Calculated properties

Fe6Co6PtNi (P4mm), +0.5% biaxial strain in the (100) plane by EAM (force field) -> volume per atom 11 Å3/atom
sodium thiochromite (P-3m1) by r²SCAN -> highest spin moment of any atom 2.866 μ_B; vs measured: NaCrS2 (O3-type layered, rhombohedral, R-3m): ordered moment 3 μB (for Cr, quoted experimental value)
TaVS5 (Pm) by GGA-PBE -> mean density of states in a window of roughly ±0.2 eV centred on EF 0.470 states/eV per atom
CoZnO2 (Cm) by r²SCAN -> magnetic moment 0.0 μB/atom
PtMoS4 (P2/m) by rev-vdW-DF2 -> mean density of states in a window of roughly ±0.2 eV centred on EF 0.558 states/eV per atom
beta-quartz germanium(IV) oxide by vdW-DF-cx -> calculated Eg^dir 2.765 eV; vs measured: GeO2 (rutile, P42/mnm): band gap 4.6 eV
InGaBi2 (P4/mmm), +4.5% biaxial strain in the (001) plane by WC (remark: doubtful) -> mean Fermi velocity ⟨vF⟩ 9.169 10⁵ m/s
high-temperature clinoenstatite (magnesium metasilicate) (C2/c), +1.5% biaxial strain in the (001) plane by r²SCAN -> volume per atom 11 Å3/atom; vs measured: unstrained MgSiO3 (Pbca): volume 10.39 Å³/atom (diffraction)
W2MoS6, 2D slab, +2.4% uniaxial strain in its plane, at right angles to a shortest lattice vector, other dimensions held by GGA-PBEsol -> E_vac − E_VBM 5.8 eV
ZrTi2FeNi2 (P21/m) by GGA-PBE -> mean density of states in a window of roughly ±0.4 eV centred on EF 0.738 states/eV per atom
ScB7N8 (Imm2) by PBE+D3(BJ) -> volume per atom 10 Å3/atom
TiNbS4 (Cmmm) by GGA-PBEsol -> heat of formation -1.1 eV/atom
Ce3ZrO8 (C2/m), at 10 GPa by GGA-PBEsol -> calculated E_gap 2.1 eV
Au2BiAsO8 (C2) by GGA-PBE -> calculated E_gap 1.1 eV
Ga4AlP5 (Cm), +1% biaxial strain in the (001) plane by GFN1-xTB (tight binding) -> volume per atom 23 Å3/atom
beta-disodium disulfide, +0.5% biaxial strain in the (0001) plane by PET-OMat-S (machine-learned potential) -> energy relative to the unstrained structure 0.249 meV atom⁻¹, ⟨σ∥⟩ (tension positive) 0.351 GPa
Co6GeSi5 (Pmm2), -1.5% uniaxial strain along [001] by GGA-PBEsol -> calculated E_gap 0.0 eV
Mg2ZrGeO6 (Pmm2) by PW91 (remark: doubtful) -> orientationally averaged effective hole mass (harmonic average) 1.450 m₀
titanium monoarsenide (P63/mmc), +1.5% shear strain between [1-100] and [11-20] by GGA-PBEsol -> mean density of states in a window of roughly ±0.2 eV centred on EF 0.423 states/eV per atom, energy relative to the unstrained structure 0.699 meV atom⁻¹, shear stress component 0.888 GPa
FePtNi6 (Pmm2), -1% biaxial strain in the (010) plane by GGA-PBEsol -> mean density of states in a window of roughly ±0.2 eV centred on EF 1.234 states/eV per atom, DOS spin polarization near EF -68.86 %, highest spin moment of any atom 2.837 μ_B, energy relative to the unstrained structure 2.557 meV atom⁻¹, ⟨σ∥⟩ (tension positive) -3.474 GPa
MnFePtCo5 (Pmmm), +2% uniaxial strain along [010] by SCAN -> magnetic moment 2.0 μB/atom
CaCd2P2 (P-3m1), +1.6% uniaxial strain along [11-20], other dimensions held by HSE06@PBE -> calculated Eg^dir 1.589 eV; vs measured: unstrained CaCd2P2 (P-3m1): band gap 1.58 eV (powder, photoluminescence)
Sr2SnNbO6 (P4/mmm) by GGA-PBEsol (remark: doubtful: it includes the strain energy of another functional's geometry) -> heat of formation -2.6 eV/atom
SnSi4Ge5 (I-4m2) by HSE -> calculated E_gap 0.8 eV